Compound & Symmetry & System & Method & Remark & Cell volume per atom [Å³/atom] & experimental value \\
\hline
Mg$_2$CdHgTe$_4$ & P3m1 & - & GGA-PBEsol & - & 33.9 & - \\
InHBr & Immm & - & PET-MAD-S 1.6 (machine-learned potential) & - & 28.4 & - \\
BaAg$_2$SiTe$_4$ & I222 & - & GGA-PBEsol & - & 30.5 & - \\
LaSc$_2$Ga$_3$ & P4/mmm & - & PET-OMAD-S (machine-learned potential) & - & 20.3 & - \\
Al2In2SnO8 & C2/m & - & GGA-PBEsol & - & 12.7 & - \\
BaSiN$_2$ & I$\bar{4}$2d & - & r2SCAN+rVV10 & - & 14.3 & BaSiN2 (Cmce): volume = 15.09 Å³/atom (150 K, diffraction) \\
PbLaAgSeTe$_2$ & Cmcm & - & HSE & - & 30.2 & - \\
brownmillerite-type Ca$_2$Co$_2$O$_5$ & Ima2 & - & r²SCAN & not the ground state; doubtful: the cell's symmetry or starting geometry may have kept it from a lower structure & 11.8 & Ca2Co2O5 (Pbcm): volume = 11.94 Å³/atom (100 K, diffraction) \\
HfTiAu$_2$ & P4mm & under biaxial strain of -0.75% in the (001) plane & r2SCAN+D3(BJ)-ATM & - & 17.8 & - \\
MgAuAl & F$\bar{4}$3m & - & HSE & - & 20.0 & - \\
Ga3NAs2 & P3m1 & - & r²SCAN & - & 18.8 & - \\
Zr$_2$TiSe$_6$ & C2/m & - & rVV10 & - & 24.9 & - \\
TaAu$_5$ & P$\bar{6}$2m & - & HSE & - & 17.3 & - \\
PtRh$_3$ & Pmm2 & - & GGA-PBEsol & - & 13.9 & - \\
RbGaGeBr6 & P312 & - & LDA & - & 32.5 & - \\
MgGeP$_2$O$_8$ & C2/m & - & r²SCAN & - & 10.5 & - \\